Formula; Space group; System; experimental value; Method; Remark; Result
TiNbHf2O8; P-4m2, tetragonal; -; -; DFT (PBEsol); -; E_f -3.2 eV per atom
NbWS4; -; sheet, +3% biaxial strain in its plane; -; DFT (PBE); without LO-TO splitting; highest-frequency Γ mode without LO–TO splitting 378 1/cm
ZnPbS2; I4/mcm, tetragonal; -; -; r2SCAN meta-GGA; -; E_f -0.7 eV per atom
zinc(II) sulfide (ZnS); P63mc, hexagonal; started as P63mc (form 1); volume = 19.78 Å³/atom (16-layer polytype, diffraction); Stillinger-Weber (force field); -; cell volume per atom 20 Å³ per atom
Cd2AsCl; P3m1, trigonal; -2.4% biaxial strain in the (0001) plane; -; DFT (PBE); without LO-TO splitting; highest-frequency Γ mode without LO–TO splitting 229 1/cm
AlIn2ScN4; P-42m, tetragonal; -; -; r2SCAN meta-GGA; without LO-TO splitting; highest-frequency Γ mode without LO–TO splitting 657 1/cm
rutile VO2; P42/mnm; -3.6% uniaxial strain along [001]; -; DFT (PBE); -; magnetic moment 0.3 μB/atom
CuPt; P-6m2, hexagonal; -; -; DFT (PBEsol); -; E_f -0.1 eV per atom